Simulation summary

## YPd2Si (Pnma)
r2SCAN results
calculated band gap: 0.00 eV

## Al32SbN31 (P-43m)
r2SCAN results
net magnetic moment: 0.00 μB/atom

## NaHf3N4(31-1) surface (C2/m)
r2SCAN results
surface energy: 1.36 J/m2

## ZnPdP2O7 (Imma)
r2SCAN results
net magnetic moment: 0.00 μB/atom

## TiNb7 (Im-3m)
r2SCAN results
remark: the magnetic order is undecided
net magnetic moment: 0.00 μB/atom

## tetradymite-type Hf2PTe2 (R-3m)
r2SCAN+D4 results
shear modulus: 27 GPa
Young's modulus: 66 GPa

## lanthanum dimolybdate (P1)
r2SCAN results
density: 5.49 g/cm³
energy above competing phases: 18 meV/atom
cohesive energy: 6.31 eV/atom

## YZnAsO (P4/nmm)
HSE06 results
volume: 17.3 Å³/atom

## Y4Se7 (P-4b2)
optB86b-vdW results
volume: 23.9 Å³/atom

## ScSeS (P-1)
HSE06 results
calculated least direct gap: 1.99 eV
calculated band gap with spin-orbit coupling: 1.93 eV

## CoNbO4 (C2/m), element: Nb
r2SCAN, with a core hole results
mean Nb 3d5/2 binding energy with a core hole: 205.25 eV
range of the Nb 3d5/2 binding energies over the sites: 0.00 eV

## Zn2PN3 (Cmc2_1), neutral zinc vacancy (VZn)
r2SCAN results
change of the net moment by a vacancy: 2 μB

## KScO2 (R-3m)
r2SCAN results
density: 3.53 g/cm³
energy above competing phases: -108 meV/atom
cohesive energy: 5.66 eV/atom
expt.: density 3.46 g/cm³ (α-NaFeO2 type, powder)

## MgZn2Se3 (Imm2)
the study of doping limits (r2SCAN, against HSE06's band edges) results
p-type doping limit above the valence-band top: -0.13 eV
n-type doping limit below the conduction-band bottom: -0.11 eV
higher doping limit: -0.11 eV

## Zn3TeS2 (Cc)
r2SCAN+rVV10 results
shear modulus: 31 GPa
Young's modulus: 82 GPa

## potassium tetrafluorochlorate(III) (I4/mcm)
r2SCAN+rVV10 results
shear modulus: 8 GPa
Young's modulus: 23 GPa

## Ruddlesden-Popper distrontium titanate
r2SCAN results
electronic permittivity: 4.55
lowest optical vibration at Γ: 117 cm⁻¹
highest vibration at Γ, with the longitudinal shift: 727 cm⁻¹
expt.: electronic permittivity 4.5 (powder, infrared reflectivity fit)

## Cu2MnTe2 (P2/c)
r2SCAN+rVV10 results
formation energy: -0.23 eV/atom

## Nb5S4 (I4/m)
r2SCAN results
density: 6.33 g/cm³
energy above competing phases: 12 meV/atom
cohesive energy: 5.91 eV/atom
states at Fermi level: 0.53 per eV per atom

## Ho3Fe2Ni7 (R-3m)
r2SCAN results
shear modulus: 64 GPa
Young's modulus: 165 GPa

## Tb2Pd2In (P4/mbm)
r2SCAN results
density: 9.76 g/cm³
energy above competing phases: -17 meV/atom
states at Fermi level: 0.50 per eV per atom

## K11In6Bi9 (P-1)
r2SCAN+rVV10 results
elongation of the equilibrium shape: 1.2
flatness of the equilibrium shape: 1.02
share of the equilibrium shape on its main form of face: 23 %
mean surface energy of the equilibrium shape: 0.39 J/m²
formation energy of a 5 nm particle: -0.360 eV per atom

## Pd13B2(103) surface (P-1)
r2SCAN results
adsorption energy of whole H2O in r2SCAN: -0.57 eV

## Ba3Se2O9 (P63/mmc)
HSE06 results
calculated band gap: 4.10 eV